Computed values

LDA (VWN) run on ZrTi2MoZn2 (space group No. 65), +3% uniaxial strain along [001] finished: DOS near EF (about ±0.2 eV) = 0.917 states/eV per atom
LDA run on C26H8Br2F14N2O4 (space group No. 2), at 1 GPa finished: me* = 2.25 m0
MACE-MPA-0 (machine-learned potential) run on CoNi2Si4 (space group R-3m) finished: volume = 13.0 A^3/atom
SevenNet-0 (machine-learned potential) run on MgZr2Pt4Zn (space group No. 166), R-3m order with 50% unlike pairs finished: volume = 17.7 A^3/atom
LDA run on InGa6As6Sb (space group No. 160), at 8 GPa (remark: doubtful: the gap is so narrow that the bands may be crossed or inverted) finished: calculated band gap Eg = 0.06 eV
LDA run on Cd7Sn2 (space group No. 162), on the lattice of In7Sn2 finished: calculated band gap Eg = 0.00 eV
LDA run on AsS (space group No. 15), at 3 GPa (remark: doubtful) finished: me* = 0.37 m0
PBEsol run on Zr2TiBi (space group No. 63), -2.25% uniaxial strain along [001], other dimensions held finished: DOS near EF (about ±0.2 eV) = 1.060 states/eV per atom, strain energy per atom = 4.888 meV atom⁻¹, stress along the uniaxial loading direction (positive for tension) = -3.080 GPa
HSE06 run on CoCuSn6 (space group No. 148) finished: volume = 23.0 A^3/atom
HSE06 run on tetragonal BaTiO3 (space group P4mm) finished: formation energy per atom = -3.28 eV per atom [experiment: formation enthalpy -1659.8 kJ/mol (298 K)]
HSE06 run on SrMg2Ag4 (space group No. 139), +2% uniaxial strain along [110] (remark: doubtful) finished: DOS near EF (about ±0.2 eV) = 0.220 states/eV per atom
rVV10 run on C4H6Cl10Si4 (space group P-1) finished: lowest ω_opt(Γ) (< 0 if imaginary) = 38.56 cm-1
LDA run on Mo4S5Se2Te (space group P3m1) finished: calculated band gap Eg = 0.00 eV
HISS run on Pd2CuGa (space group No. 123), +0.8% biaxial strain in the (001) plane finished: DOS near EF (about ±0.2 eV) = 0.151 states/eV per atom, average vF = 8.253 10⁵ m/s, strain energy per atom = 1.095 meV atom⁻¹, ⟨σ∥⟩ (tension positive) = 1.453 GPa
HSE06 run on V8CrMo3 (space group No. 12) finished: DOS near EF (about ±0.4 eV) = 0.863 states/eV per atom
r²SCAN run on CaGeF6 (space group P-31c) finished: volume = 13.7 A^3/atom
rVV10 run on C6H15N3O7 (space group P21), at 0.5 GPa finished: a-axis lattice constant = 7.462 Å, b lattice parameter = 5.442 Å, c-axis length = 12.73 Å, crystallographic density Dx = 1.555 g/cc, average nearest-neighbour interatomic distance = 1.130 Å, shortest bond length from O to its first coordination sphere = 1.089 Å [experiment: C6H15N3O7 (P21): a = 7.851, b = 5.441, c = 12.806 Å (X-ray diffraction, on the paper's own axes)]
r²SCAN run on Al2Nb2C3 (space group No. 12) finished: crystallographic density Dx = 5.607 g/cc, average nearest-neighbour interatomic distance = 2.114 Å, a-axis lattice constant = 9.930 Å, b lattice parameter = 3.119 Å, c-axis length = 5.320 Å, lattice angle β of the conventional cell = 97.55 degrees
r²SCAN run on ZnAc2O4 (space group No. 139), -0.5% biaxial strain in the (001) plane finished: volume = 14.8 A^3/atom
HSE06 run on CoCuIn (space group I4mm) finished: DOS near EF (about ±0.2 eV) = 0.266 states/eV per atom, average vF = 7.974 10⁵ m/s, GH = 49.55 GPa, VRH-averaged elastic modulus E = 132.6 GPa, elastic constant C11 = 172.8 GPa, elastic constant C12 = 108.7 GPa
rev-vdW-DF2 run on PF3 (space group No. 40), -0.75% biaxial strain in the (100) plane finished: strain energy per atom = 0.581 meV atom⁻¹, ⟨σ∥⟩ (tension positive) = -0.147 GPa
MACE-MPA-0 (machine-learned potential) run on Sr2HfTiO6 (space group No. 87) finished: volume = 13.1 A^3/atom
r²SCAN run on La2Rh2PdSi3 (space group No. 38) finished: DOS near EF (about ±0.2 eV) = 0.431 states/eV per atom
r2SCAN+rVV10 run on Nb2MoSe4Te2 (space group P3m1) finished: DOS near EF (about ±0.2 eV) = 0.361 states/eV per atom, DOS spin polarization near EF = -46.73 %, largest atomic spin magnetic moment = 0.611 μB
HSE06 run on Cd7Cu (space group No. 69), on the lattice of Ag7Cu finished: DOS near EF (about ±0.2 eV) = 0.274 states/eV per atom
MACE-MPA-0 (machine-learned potential) run on Ni3Tl2SeS (space group No. 160) finished: volume = 18.9 A^3/atom
PBEsol run on MoCo3Pt2Ni2 (space group No. 115), at 4 GPa finished: net magnetization = 0.60 Bohr magnetons per atom
r2SCAN+D3(BJ) run on V2Pt3S5Se5 (space group No. 156) finished: crystallographic density Dx = 6.977 g/cc, average nearest-neighbour interatomic distance = 2.445 Å, a-axis lattice constant = 3.546 Å, c-axis length = 27.16 Å, average V-site bond length (6 nearest neighbors) = 2.469 Å
PBEsol run on Cd3SnF2 (space group No. 63), at 1 GPa finished: volume = 19.1 A^3/atom
r²SCAN run on 15R-ZnS (space group No. 160) finished: lowest ω_opt(Γ) (< 0 if imaginary) = 49.48 cm-1, orientationally averaged electronic relative permittivity εr,∞ = 5.412, n_avg (long-wavelength limit, mean over directions) = 2.326, birefringence Δn (ne − no) = 0.010 [experiment: ZnS (phase not stated): electronic permittivity 5.14 (298 K), refractive index 2.356 (Ag-activated); ZnS (wurtzite, P63mc): size of the birefringence 0.004 (single crystal, at 1400 nm)]
PET-OMat-S (machine-learned potential) run on Sr2Ag2MgO2Se2 (space group No. 139) finished: elastic constant C44 = 33.55 GPa, Hill-averaged Poisson ratio = 0.261, longitudinal wave velocity of the polycrystalline aggregate = 4.436 km/s, transverse acoustic velocity vT in polycrystalline form = 2.524 km/s, Debye temperature from elastic constants = 313.6 K
r²SCAN run on Sr3In2SnGe (space group No. 44), on the lattice of Sr3Al2SnGe finished: average nearest-neighbour interatomic distance = 2.964 Å, average In-site bond length (3 nearest neighbors) = 2.698 Å